Calculated properties

r2SCAN+rVV10 gives an α-carbon tetrafluoride(201) slab a surface energy of 0.10 J/m². r²SCAN predicts that double perovskite Ca₂FeOsO₆ has a density of 6.18 g/cm³, an energy above competing phases of -38 meV/atom and a cohesive energy of 5.64 eV/atom. r2SCAN+rVV10 gives a Ti₃Cu₂O(211) slab [P4₁32] a surface energy of 2.31 J/m². HSE gives Ba₂SiTe₄ [P2₁/m] a net magnetic moment of 0.00 μB per atom. G0W0@r2SCAN predicts that thiospinel CuZr₂S₄ has a lifetime of electrons at 2 eV by G0W0 of 1.8 fs, an inelastic mean free path of electrons at 2 eV by G0W0 of 0.5 nm, an inelastic mean free path of electrons at 5 eV by G0W0 of 0.85 nm, a lifetime of holes at 2 eV by G0W0 of 11.7 fs and an inelastic mean free path of holes at 2 eV by G0W0 of 1.6 nm. HSEsol, of the electrons alone, at long wavelengths predicts that MgGa₂SnAs₄ [I4̄2m] has a birefringence of 0.043 and a refractive index of 3.233. r2SCAN with independent particles and HSE06's gap, at long wavelengths gives Cd3Te2S [P3m1] a long-wave birefringence by independent particles of 0.026 and a long-wave refractive index by independent particles of 2.59. r²SCAN predicts that Zn₄B₆O₁₂Se [I4̄3m] has a bulk modulus of 191 GPa. r2SCAN, of the electrons alone, at long wavelengths predicts that GaGeO₃ [P3̄1m] has a birefringence of 0.079 and a refractive index of 1.931. Boltzmann equation in PET-MAD, on a structure that the potential relaxed and DFT didn't predicts that indium phosphide [F4̄3m] (temperature: 300) has a mean lattice thermal conductivity at 300 K by the Boltzmann equation in a learned potential of 67.03 W/(m K), a lattice thermal conductivity in its best direction at 300 K by the Boltzmann equation in a learned potential of 67.03 W/(m K), a lattice thermal conductivity in its worst direction at 300 K by the Boltzmann equation in a learned potential of 67.03 W/(m K), a ratio of the best direction's lattice thermal conductivity to the worst's at 300 K by the Boltzmann equation in a learned potential of 1.00, a mean lattice thermal conductivity with one isotope of each element at 300 K by the Boltzmann equation in a learned potential of 67.58 W/(m K) and a mean width of the phonons, as a share of their frequency, at 300 K by the Boltzmann equation in a learned potential of 0.28 %. When it is measured, the thermal conductivity is 0.7 W/(cm K) (zincblende, 300 K). r²SCAN gives V₂Si [Pnma] a width of the hyperbolic range of photon energy of 0.00 eV, a chroma C* of 3, a lightness L* of 79, a redness a* of 0.00, a yellowness b* of 3 and a least plasma energy over polarisations of 1.43 eV. r²SCAN predicts that a Pd₆Ag₂P(111) slab [Fm3̄m] has a surface energy of 1.35 J/m². strained cells' levels (r2SCAN, without spin-orbit coupling) predicts that CdZn₂Te₃ [Cc] has an electrons' deformation potential of 6.6 eV. r2SCAN+rVV10 gives SO3 [P21/c] a volume of 12.7 Å³ per atom. Experimentally, it has a volume of 13.78 Å³/atom (diffraction). HSE predicts that InP3O9 [Cc] has a lattice thermal conductivity along a at 300 K by the Boltzmann equation in HSE06 of 1.47 W/(m K), a lattice thermal conductivity along b at 300 K by the Boltzmann equation in HSE06 of 1.26 W/(m K), a lattice thermal conductivity along c at 300 K by the Boltzmann equation in HSE06 of 1.49 W/(m K), a free path beyond which half of the heat is carried at 300 K by the Boltzmann equation in HSE06 of 15.5 nm, a mean lattice thermal conductivity with one isotope of each element at 300 K by the Boltzmann equation in HSE06 of 1.34 W/(m K) and a share of the heat-carrying phonons' scattering that is by four-phonon collisions at 300 K by the Boltzmann equation in HSE06 of 38.1 %. Boltzmann equation in the hybrid HSE06+D3 gives SnSb2Te4 [R-3m] (temperature: 300) a mean width of the phonons, as a share of their frequency, at 300 K by the Boltzmann equation in HSE06 of 2.61 % and a share of the lattice thermal conductivity that is tunnelling between modes at 300 K by the Boltzmann equation in HSE06 of 12.73 %. r2SCAN+U predicts that alpha-magnesium pyrovanadate has a net magnetic moment of 0.00 μB per atom. r²SCAN gives Ti3B4 [Immm] a formation energy of -0.99 eV per atom. r²SCAN gives Fe₂₁Al₂B₆ [Fm3̄m] a net magnetic moment of 1.72 μB per atom. r2SCAN+rVV10 gives La₃ZrO [Pm3̄m] a formation energy of -1.17 eV per atom. HSE gives zinc tetraphosphide [P4₁2₁2] a calculated least direct gap of 1.54 eV. r2SCAN+rVV10 gives TaNi₅ [Cmmm] a net magnetic moment of 0.00 μB per atom. HSE predicts that InAsSe [Pnma] has a calculated band gap of 1.44 eV. r²SCAN gives AuGeTe [Pmn21] (wavelength: 633, thickness: 10) a contrast of the reflectance between polarisations at 633 nm of 2 points.